First-principles data

Within DFT-HSE06, CIn2Sc2 in R-3m, rhombohedral (remark: doubtful: it includes the strain energy of another functional's geometry) is found to have a formation enthalpy of -0.55 eV per atom.
double perovskite AgAuCl6Cs2 in I4/mmm, tetragonal (+2.4% uniaxial deformation along [001]) was studied in DFT-PBEsol, where its volume equals 29.0 Å^3/atom. In the lab, unstrained AgAuCl6Cs2 (I4/mmm) shows a volume of 29.98 Å³/atom (diffraction).
AsNpS in P4/nmm, tetragonal (biaxially strained by +1.5% in the (001) plane) was studied in DFT-r2SCAN, where its volume equals 22.0 Å^3/atom.
Within DFT-r2SCAN, SrCaIrAuIn4 in P1 (-1% biaxial strain in the (001) plane) is found to have a longest Sr–neighbour distance in the first coordination sphere of 3.615 Å and a perpendicular strain ε⊥ along the (001) normal of 1.118 %.